First-principles data

With r2SCAN-D4//ωB97X-D3(BJ), we obtain for the gas-phase electron-impact dissociative ionization e + CoI(CO)₃ → CoI(CO)₂⁺ + CO + 2e (remark: not checked against measurements; a ground state's spin is unsure) a 0 K thermochemical limit for the reaction of 9.98 eV. Calculations on dissociative electron attachment to gas-phase CH₃CO forming CH₃⁻ and CO (parent molecule: acetyl radical) with B2GP-PLYP-D3(BJ)//ωB97X-D3(BJ) (remark: not checked against measurements) yield a 0 K thermochemical limit for the reaction of 0.52 eV. Calculations on N-doped Ge (Fd-3m, 2.0×10²⁰ cm⁻³, 0.463 at.% substitutional N) (periodic dopants in charge state q = 0, undoped lattice parameters from r2SCAN, w/o SOC, CB edge taken as E_c(L)) with TASK on r2SCAN geometries (remark: not checked against measurements) yield a doping-induced shift of the lowest level of the split conduction band edge of -0.608 eV, a lowest-sublevel spectral weight of the split conduction band minimum (CBM) of 8 %, a conduction band edge shift ΔE_c on doping (second-lowest split level) of -0.019 eV, an unfolded spectral weight of the second-lowest component of the split conduction band minimum of 73 %, a shift ΔE of the third-lowest CBM-derived level upon doping of 0.202 eV and a spectral weight of the third-lowest level into which the conduction band edge splits of 16 %. With r2SCAN+rVV10, we obtain for polar orthorhombic (Pca21) ZrO2 with N on 1.56% of the anion sites and F on 1.56% of the anion sites (zero stress, Zr₃₂O₆₂NF supercell, single domain, axis 1 ∥ long axis, axis 3 ∥ P (fluorite reference)) a piezoelectric tensor component e33 at fixed internal coordinates of 0.64 C/m², an internal-strain part of the piezoelectric stress constant e33 of -2.14 C/m² and a clamped-ion elastic stiffness constant c33 of 423 GPa. With r2SCAN meta-GGA, we obtain for H_O in a-GaZnO (Ga:Zn = 5:1) (-1 charge state, H–Ga bond lengths 1.59 Å and 2.15 Å, shortest H···O distance 2.46 Å) (remark: a learned potential made the glass; this method's wavenumbers just missed their lab check) a harmonic ν_max of H of 1750 cm⁻¹ and a Bader charge of H of -0.43 e. Calculations on the gas-phase reaction Ta(OtBu)5 + H2O → Ta(OH)(OtBu)4 + tBuOH with ωB97M-V//PBE0-D3(BJ) (remark: not checked against measurements) yield an enthalpy of reaction at 298 K of 8.3 kJ mol⁻¹, a ΔG (298 K, 1 bar) of -6 kJ mol⁻¹, a ΔG (500 K, 1 bar) of -18 kJ mol⁻¹ and a ΔG (700 K, 1 bar) of -31 kJ mol⁻¹. Calculations on the gas-phase DEA reaction SiBrI + e⁻ → SiI⁻ + Br with B2GP-PLYP-D3(BJ)//ωB97X-D3(BJ) (remark: not checked against measurements) yield a 0 K thermochemical limit for the reaction of 2.13 eV. Calculations on the reaction Ru(EtCp)2 → C14H17Ru* + H* (by C-H scission; Ru(EtCp)2 = bis(ethylcyclopentadienyl)ruthenium) at a full inhibitor layer of ethanol (bound by EtOH → C2H5O* + ½ H2; 5.4 per nm²) on bare Co(0001) surface (lateral cell area: 1.47 nm²) with r2SCAN+rVV10 (remark: not checked against measurements; a product has no bond to the surface, and might desorb; the inhibitors move aside, over an unknown barrier) yield a reaction energy to the adsorbed products, relative to the separated reactants of 1.49 eV. Calculations on oxygen atoms inserted at random interstitial positions in MoSi₂ (No. 139) (c = 12.2/100 per lattice site) with GGA-PBEsol (remark: a cell changed shape, which a film might not allow; not fully relaxed) yield an rms displacement u_rms of atoms from their lattice sites of 0.27 Å, a largest principal strain against the perfect crystal at equal volume (in any cell, uncertain by up to 2 points) of 3.5 %, an average CN (interstitial–Si) of 2.2 and an average CN (interstitial–Mo) of 1.8. With DD-r2SCAN, we obtain for a P-on-N substitution next to a vacant N site (P_N–Vac_N) in hexagonal GaN (lowest-energy configuration for each charge state) (remark: not checked against measurements) a transition level ε(0/−1) measured from the VBM of 3.17 eV, a pressure dependence of the (0/-1) level above E_V, d(E_T − E_V)/dP of 5 meV/GPa and a pressure coefficient of the energy separation from the (0/-1) level up to the CBM of 33 meV/GPa. Calculations on the reaction N-H* + Ru(acac)3 → N-Ru(acac)2* + Hacac (Ru(acac)3 = tris(acetylacetonato)ruthenium) on amorphous Si₃N₄ film surface with NH₂ and NH site densities of 4.3 and 4.3 nm⁻², respectively (lateral cell area: 2.33 nm²) with r2SCAN+rVV10 (remark: this method missed its lab check on barriers; its edge-sharing tetrahedra may be unusually reactive; one patch of a glass that a learned potential made; the slab has a lower form) yield an activation barrier relative to the adsorbed state of 1.64 eV and a transition-state energy referenced to the reactants at infinite separation of 0.45 eV. Calculations on substitutional N (N_C) in cubic diamond (C) (charge 0, spin 1/2, about C3v symmetry, nucleus: C with 4 C at 1.48 to 1.54 Å, 1.48 Å from the atom with the most spin, mean of 3 alike) with r2SCAN on HSE06 geometries (remark: in a test radical the isotropic part was over 25% off the all-electron value) yield a carbon-13 contact hyperfine coupling of -25.6 MHz and a dipolar ¹³C hyperfine coupling constant T (A∥ = a_iso + 2T) of 0.89 MHz. With LAK + Boltzmann transport with a constant mean free path, we obtain for BaRhIn₂ (No. 63) (crystal structure from r2SCAN, cell edges a, c, b in order of increasing length) (remark: the same calculation in r2SCAN missed its lab check) a Hall carrier density at 295 K from the absolute value of the average Hall coefficient of 12.4 ×10²² cm⁻³ and a 295 K Hall mobility per nm of MFP of 0.245 cm2/V·s. With r2SCAN+rVV10, we obtain for SiMeCl3 adsorbed on bare C54-TiSi2(001) (coverage 0.64 per nm², reacted: split into SiCH3Cl2 (on Si and Ti) and Cl (on Ti), 1 Si-Cl bond opened) (remark: not checked against measurements; the thin slab distorts; the surface is metastable, as it has a lower form; other products may be lower) a reactive adsorption energy E_ads vs. gas-phase adsorbate (more negative = stronger binding) of -2.55 eV. With PBE0-D3(BJ)//ωB97X-D3(BJ), we obtain for the gas-phase dissociation CoCl2(NMe3) → CoCl(NMe3) + Cl (remark: not checked against measurements) a 0 K bond dissociation energy of 3.84 eV. Calculations on 4H-SiC (P63mc) doped with 7.6×10²⁰ cm⁻³ As (1.56% of the Si sublattice) (charge-neutral periodic doping, quasicubic site bonded to 4 carbon atoms, cell fixed to the undoped r2SCAN lattice, dopant site symmetry 3m, no spin-orbit interaction) with LAK on r2SCAN geometries (remark: not checked against measurements; another form is close in energy, and other methods may prefer it) yield a Fermi level referenced to the CBM in the charged, jellium-compensated undoped cell with as many conduction electrons of 0.285 eV. With r2SCAN meta-GGA, we obtain for an O atom (bonded to 1 In, 1 Ga and 2 Zn; 2.54 Å from the defect) at an O vacancy holding one H (charge -1; as H on metal; the missing O was bonded to 1 Ga and 3 Zn; nearest metals Ga at 1.6 Å, Zn at 1.6 Å, Ga at 2.0 Å, Ga at 3.2 Å and Ga at 3.3 Å) in a-In–Ga–Zn–O with cation ratio In:Ga:Zn = 1:3:2 (remark: not checked against measurements; a learned potential made the glass; it may ionize in a larger cell; metals trap two of the electrons, and in HSE06 such forms are almost never as stable as charge +1; without the cell's charged background, about 0.2 eV higher per unit of positive charge; with the core hole its sign may differ) an initial-state O 1s core-level binding energy shift relative to the O average in the defect-free film of -0.03 eV and an O 1s binding energy shift in the initial-state approximation, relative to the same atom without the defect of 0.11 eV. With PBE0-D3(BJ)//ωB97X-D3(BJ), we obtain for the gas-phase dissociative electron attachment e⁻ + BCl2(NEtMe) → BCl(NEtMe)⁻ + Cl (remark: not checked against measurements) a 0 K thermochemical limit for the reaction of 4.69 eV. Calculations on a (101) superlattice of rutile TiO2 and GeO2 (2 and 1 cation planes in turn, stress-free, space group P21/c, the ideal rutile cell's axes) with GGA-PBEsol (remark: the same calculation in r2SCAN+rVV10 missed its lab check; undoped rutile TiO2 comes out much too soft) yield a frequency of the soft mode polarized along a of 247 cm⁻¹, a frequency of the soft mode polarized along b of 138 cm⁻¹, a soft-mode frequency ω_s in the c direction of 195 cm⁻¹, a proportion of the ionic dielectric response along a arising from the soft phonon of 0.66, a soft-mode fraction of the ionic dielectric tensor component ε_ion,bb of 0.10 and a soft-mode fraction of the ionic dielectric tensor component ε_ion,cc of 0.20. With detailed balance with unit sticking on RPBE//rev-vdW-DF2, we obtain for CH₃NCCH₂ adsorbate on IrSi(011) with Si termination, indexed with axes b < a < c (remark: the same calculation in rev-vdW-DF2 missed its lab check on binding energies) a log10 k_des (s⁻¹) at 200 °C of 2.7, a log10 k_des (s⁻¹) at 300 °C of 5.5 and a log10 k_des (s⁻¹) at 400 °C of 7.5. With rev-vdW-DF2//r2SCAN+rVV10, we obtain for the reaction Hf* + 4 F* + 3 HBr(g) → Hf vacancy + HfFBr3(g) + 3 HF(g) at a top Hf atom (originally bonded to already come out onto the surface, 6.3 Å from its site, and has 6 F) on fluorinated (1̄11) facet of m-HfO₂ carrying 18.3 F per square nanometre (restructured surface, 1.31 nm² supercell) (remark: r2SCAN+rVV10 missed its lab check on which materials etch; the surface has many rebuilt forms, and lower ones may exist; the surface is metastable, as it has a lower form) an overall reaction energy per atom removed of 2.91 eV. Calculations on the gas-phase dissociative electron attachment e⁻ + SiMe(SiH3) → Si(SiH3)⁻ + CH3 with PBE0-D3(BJ)//ωB97X-D3(BJ) (remark: not checked against measurements) yield a 0 K thermochemical limit for the reaction of 1.13 eV. Calculations on the reaction Ru(OH)* + H* → Ru* + H2O* on Al-terminated RuAl(100) with harmonic transition-state theory on RPBE//rev-vdW-DF2 (remark: a lower path, on which other bonds change too, may exist) yield a log10 of the forward rate constant in site⁻¹ s⁻¹ at 200 °C and unit coverages of -2.9, a log10 of the forward rate constant in site⁻¹ s⁻¹ at 300 °C and unit coverages of -0.3, a log10 of the forward rate constant in site⁻¹ s⁻¹ at 400 °C and unit coverages of 1.5 and a log10 of the reverse rate constant in s⁻¹ at 300 °C, per site at unit coverages of 6.4. With B2GP-PLYP-D3(BJ)//ωB97X-D3(BJ), we obtain for the gas-phase dissociation Co(C2Me2)(CO)(NO) → Co(C2Me2)(CO) + NO (C2Me2: 2-butyne) (remark: not checked against measurements; spin-contaminated; an electronic state is unsure) a 0 K bond dissociation energy of 2.35 eV. With PBEsol ΔSCF on HSE06 geometries, we obtain for an O atom (bonded to 3 Al at 1.75 to 2.02 Å; 2.8 Å from the defect's centre; 3.1 Å into the amorphous Al2O3 from the interface) at an O vacancy (charge 0; 2.0 Å into the amorphous Al2O3 from the interface) in a stack of Al₂O₃ on InGaZnO₄ (both amorphous) (remark: atoms' shifts narrowly missed their lab check; one small model of the interface; includes a wider rearrangement of the stack) a final-state term of ΔE_B(O 1s) relative to the same atom in the defect-free model of -0.27 eV. Calculations on the reaction In(Me2amd)2* + F* → In vacancy + InF(Me2amd)2(g) (Me2amd = N,N'-dimethylacetamidinate) at a top In atom (originally bonded to 3 O and 3 F) on fluorinated (111)-oriented slab of bixbyite In₂O₃ with 3.4 × 10¹⁴ fluorine atoms per cm² (lateral cell area of 1.78 nm²) with rev-vdW-DF2//r2SCAN+rVV10 (remark: not checked against measurements; a state may be metastable) yield an energy required for desorption of the etch product of 3.96 eV. With r2SCAN + transition-state theory with r2SCAN vibrations, we obtain for Al₃Sc (No. 221) (0.2 at.% Al-rich) (remark: this method missed its lab check on diffusion in compounds; a lower path may exist) an Arrhenius activation energy of the mass-transport diffusion coefficient of complete formula units (not a tracer coefficient) at 300 °C of 3.60 eV, a lg(D/(cm²/s)) for net, non-tracer transport of entire formula units, T = 100 °C of -49.2, a lg(D/(cm²/s)) for net, non-tracer transport of entire formula units, T = 300 °C of -32.2, a lg(D/(cm²/s)) for net, non-tracer transport of entire formula units, T = 400 °C of -27.5, a pre-exponential factor of the net-transport (non-tracer) diffusion coefficient of whole formula units of 0.3 cm²/s and an activation volume ΔV* of the net-transport diffusion coefficient of complete formula units (not a tracer coefficient) of 1.47 atomic volumes. With scalar-relativistic CCSD(T), we obtain for the titanium–vanadium neutral-atom pair in isolation (spin treatment: unrestricted, state: lowest found) (remark: less sure, as one determinant describes the pair poorly; unlike r2SCAN's) a number of unpaired electrons (n_α − n_β) at r = 1.6 Å of 1. With ωB97X-D3(BJ), we obtain for the TS of the addition reaction MoOCl₄(g) + N₂H₄(g) → Mo(NH₂NH)(OH)Cl₄(g) (on the singlet potential energy surface) a H-N distance (breaking bond) of 1.32 Å, a Mayer bond order of the scissile hydrogen–nitrogen bond of 0.37, a forming Mo–N bond length of 2.15 Å, a Mayer bond order of the developing molybdenum–nitrogen bond of 1.34, a forming H–O bond length of 1.19 Å and a Mayer bond order of the developing hydrogen–oxygen bond of 0.52. Calculations on the reaction Si-C + NH3 → Si-NH2 + H-C of one molecule with one Si-C bond in OSG network (SiCOH) of composition Si₃₂C₁₆O₄₈H₃₂ whose bridging units are 25% CH₂ (attack at the Si of one SiO3C1 unit, 1.84 Å bond picked for low final-state energy, leaving C attached to 2 H and 2 Si at 106°, 111° and 117° to this bond) with r2SCAN on r2SCAN+rVV10 geometries (remark: the same calculation in r2SCAN+rVV10 missed its lab check on reaction energies; the glass is a bond-switching model) yield a ΔE_rxn (vs. free molecule + empty glass, negative = favourable) of -0.46 eV. Calculations on S-doped Σ9 (221)[11̄0] symmetric tilt grain boundary of fcc Cu (1 solute atom per 0.77 nm²) with r2SCAN meta-GGA (remark: this method missed its lab check) yield a ΔE_seg for the most stable segregation site, bulk Cu substitutional reference (negative = attractive) of -0.75 eV. Calculations on Cu3Au-type ScPt₃ with GGA-PBEsol yield a lattice parameter along the a axis of 3.952 Å. In experiments on it, a = 3.954 Å (diffraction).